Simulation summary

In2Bi in P63/mmc by PBEsol => volume per atom 27.8 Å3/atom
HfVInC in P-3m1, on the lattice of TiVInC by r2SCAN => near-Fermi-level density of states (DOS, window half-width ≈ 0.2 eV) 0.571 states/eV per atom
ordered Hf0.5Zr0.5PS in Imm2, on the lattice of HfZrAs2S2 by r2SCAN => average nearest-neighbor distance ⟨dNN⟩ 2.514 Å, average nearest-neighbor distance at the 6-coordinate P site 2.734 Å
ordered Rb2S0.5Se0.5 in P4/mmm, -0.5% biaxial strain in the (001) plane by WC => volume per atom 39.7 Å3/atom
PdTeSe in Pmn21 by WC (remark: doubtful: it includes the strain energy of another functional's geometry) => total energy with respect to the P3m1 structure 60.17 meV per atom
ordered InSe0.5S0.5 in R3m by r²SCAN+D3(BJ) => theoretical density 5.066 g cm⁻³, average nearest-neighbor distance ⟨dNN⟩ 2.583 Å, lattice parameter a 3.946 Å, c 24.85 Å, average nearest-neighbor distance at the 4-coordinate In site 2.634 Å
MgScIrRh in F-43m by HSE06 => volume per atom 15.6 Å3/atom
BN in F-43m, +2.4% uniaxial strain along [001] by PET-MAD-S 1.6 (machine-learned potential) => volume per atom 5.9 Å3/atom [experiment: unstrained BN (F-43m): volume 5.91 Å³/atom (diffraction)]